{"compound": "In₄BAs₂PSb₂", "space_group": "Cm", "system": "-2.4% biaxial strain in the (001) plane, other dimensions held", "method": "DFT (PBEsol)", "total energy per atom referenced to zero strain [meV/atom]": 13.73, "mean in-plane stress (negative in compression) [GPa]": -3.657}
{"compound": "V₃Hf₃C₂N₄", "space_group": "P3m1", "system": "on the lattice of Ti3V3C2N4", "method": "DFT (PBEsol)", "density of states within about 0.4 eV of the Fermi energy [states/eV per atom]": 0.404}
{"compound": "ordered Sn₀.₂₅Si₁.₂₅Ge₀.₅C", "space_group": "P3m1", "method": "DFT (PBEsol)", "remark": "without LO-TO splitting", "top zone-centre optical mode [cm^-1]": 802}
{"compound": "SnPdLa", "space_group": "P6̄2m", "method": "DFT (PBEsol)", "V/N [Å3/atom]": 23.2}
{"compound": "AlCsC₂O₆", "space_group": "R3̄", "method": "DD-r2SCANH", "calculated minimum direct band gap [eV]": 8.925}
{"compound": "ordered Cd₀.₅Hg₀.₅S₀.₅Te₀.₅", "space_group": "R3m", "system": "-3.6% biaxial strain in the (10-10) plane", "method": "HISS", "calculated energy band gap [eV]": 0.17}
{"compound": "Al2At3", "space_group": "I41/amd", "system": "on the lattice of Tl2At3", "method": "DFT-LDA", "lowest Γ-point phonon frequency excluding acoustic modes (imaginary reported as negative) [cm^-1]": -66.73}
{"compound": "CsSiSe₃", "space_group": "P1̄", "method": "HISS+SOC", "lowest Γ-point phonon frequency excluding acoustic modes (imaginary reported as negative) [cm^-1]": 27.56}
{"compound": "IrAu3", "space_group": "I4/mmm", "method": "r2SCAN meta-GGA", "crystallographic density Dx [g/cc]": 19.56, "nearest-neighbor distance averaged over all atoms [Å]": 2.838, "cell length a [Å]": 4.134, "c [Å]": 7.780, "mean distance d_avg of the 12 nearest atoms from the Au site [Å]": 2.866}
{"compound": "ordered Sr₀.₅Ca₀.₅Br₂", "space_group": "Cmmm", "system": "on the lattice of SrCaCl4", "method": "evGW@r2SCAN", "calculated energy band gap [eV]": 8.18}
{"compound": "TaNbSi", "space_group": "Fmmm", "method": "HISS", "density of states within about 0.2 eV of the Fermi energy [states/eV per atom]": 0.373}
{"compound": "hexagonal close-packed potassium", "method": "r2SCAN meta-GGA", "V/N [Å3/atom]": 76.2, "experiment": "K (Im-3m): volume 75.62 Å³/atom (diffraction)"}
{"compound": "SnIn₃Ag₂", "space_group": "Fmm2", "method": "HSE06 hybrid DFT", "density of states within about 0.4 eV of the Fermi energy [states/eV per atom]": 0.336}
{"compound": "Au₃YGe", "space_group": "P4mm", "method": "r2SCAN meta-GGA", "E_form [eV atom⁻¹]": -0.51}
{"compound": "AlCdAsS", "space_group": "R3m", "system": "on the lattice of CdGaAsS", "method": "r2SCAN meta-GGA", "calculated energy band gap [eV]": 1.70}
{"compound": "PbSnTl₂Te₃", "space_group": "Cm", "method": "PET-MAD-S 1.6 (machine-learned potential)", "lowest Γ-point phonon frequency excluding acoustic modes (imaginary reported as negative) [cm^-1]": 24.79}
{"compound": "PbSi₄C₅", "space_group": "I4̄", "method": "DFT (PBEsol)", "Debye temperature from elastic constants [K]": 765.7}
{"compound": "Pt₂MnTa", "space_group": "Fmmm", "method": "r2SCAN meta-GGA", "V/N [Å3/atom]": 15.2}
{"compound": "Mo₂ZrTaP₄", "space_group": "Pmm2", "method": "DFT (PBEsol)", "bulk modulus B [GPa]": 201}
{"compound": "RhPbCl₆", "space_group": "R3̄m", "method": "DFT (PBEsol)", "remark": "doubtful", "crystallographic density Dx [g/cc]": 3.408, "cell length a [Å]": 11.30, "mean distance d_avg of the 12 nearest atoms from the Pb site [Å]": 3.526}
{"compound": "ScLuSe₂BrCl", "space_group": "Pmm2", "system": "on the lattice of LuScS2BrCl", "method": "r2SCAN meta-GGA", "calculated energy band gap [eV]": 1.81}
{"compound": "PbZrHf₂Se₈", "space_group": "P3m1", "method": "rVV10", "calculated energy band gap [eV]": 0.00}
{"compound": "Al₃Pt", "space_group": "P3̄m1", "method": "DFT (PBEsol)", "(ρλ)_c [10⁻¹⁶ Ω m²]": 10.15}
{"compound": "Ga2AlBP4", "space_group": "P3m1", "system": "+3% biaxial strain in the (10-10) plane", "method": "DFT (PBEsol)", "total energy per atom referenced to zero strain [meV/atom]": 20.80, "mean in-plane stress (negative in compression) [GPa]": 5.914}
{"compound": "Al₄Ag", "space_group": "R3̄m", "method": "HSE06 hybrid DFT", "remark": "without LO-TO splitting", "top zone-centre optical mode [cm^-1]": 319}
{"compound": "CdZnSeTe", "space_group": "Pmm2", "system": "+2% biaxial strain in the (001) plane", "method": "DFT (PBEsol)", "calculated energy band gap [eV]": 0.52}
{"compound": "GaIn₂Y₆P₃", "space_group": "C2/m", "system": "+1% biaxial strain in the (010) plane", "method": "HSE06 hybrid DFT", "calculated energy band gap [eV]": 0.00}
{"compound": "HfZrSnS6", "space_group": "Cm", "system": "+2% biaxial strain in the (001) plane", "method": "PET-MAD-S 1.6+D3(BJ) (machine-learned potential)", "lowest Γ-point phonon frequency excluding acoustic modes (imaginary reported as negative) [cm^-1]": 50.55}
{"compound": "Be₄CsP₃", "space_group": "P4/mmm", "method": "TASK", "calculated energy band gap [eV]": 1.64}
{"compound": "ZnIn₂GeN₄", "space_group": "Pm", "method": "DFT (PBEsol)", "remark": "without LO-TO splitting", "top zone-centre optical mode [cm^-1]": 684}
{"compound": "Mg₂SCl₂", "space_group": "P3̄m1", "method": "r2SCAN+D3(BJ)", "electron band mass [m_e]": 0.49}
{"compound": "InCaSeS", "space_group": "R3m", "system": "on the lattice of CaYSeS", "method": "HSE12s", "calculated energy band gap [eV]": 0.00}